First-principles data

Calculations on cristobalite-type BPO₄ with HSE06 yield a calculated band gap of 9.23 eV. Calculations on a 2D form of Sb₂Se₂Te (+2.25% biaxial strain in its plane) with PBEsol (remark: doubtful) yield an electron affinity of 5.12 eV. Calculations on Mn₂OSe in R3̄m, #166 with SevenNet-0 (machine-learned potential) yield a volume of 15.5 Å³ per atom. Calculations on cubic BaCl₂ with PBE0@PBE yield a calculated band gap of 7.66 eV. Calculations on half-Heusler ErNiSb in F-43m with LDA yield a net magnetic moment of 0.93 μB per atom. In the lab, MoSe2 (R3m) shows an optical gap of 1.54 eV (nanostructure, 1 layer, photoluminescence). With LDA, we obtain for 3R-MoSe₂ (-3% biaxial strain in the (0001) plane, other dimensions held) a calculated band gap of 0.73 eV. With PET-MAD-S 1.6 (machine-learned potential), we obtain for CsBi in P2₁/c, #14 (+6.75% shear strain between [001] and [010]) an energy relative to the unstrained cell of 4.560 meV/atom and a shear stress of 0.413 GPa. With MACE-MPA-0 (machine-learned potential), we obtain for a 2D form of WS₂ (+1% uniaxial strain along a shortest lattice vector) an energy relative to the unstrained cell of 1.261 meV/atom and a uniaxial stress, positive in tension of 1.362 N/m. With PBE, we obtain for TaCoSi2 in Pmmm (remark: doubtful: it relaxed to a cell whose proportions differ from the given one's by over 8%) a formation energy of -0.22 eV per atom. With PBE+D3(BJ), we obtain for TiBr₄ in C2/c, #15 (+1.2% biaxial strain in the (001) plane) an energy relative to the unstrained cell of 0.318 meV/atom and a mean in-plane stress, positive in tension of 0.248 GPa. Calculations on VReSe₄ in P6̄m2, #187 with r²SCAN yield a net magnetic moment of 0.24 μB per atom. Calculations on WVC₂ in P3m1, #156 (on the lattice of WSiC2) with PBEsol yield a calculated band gap of 0.00 eV.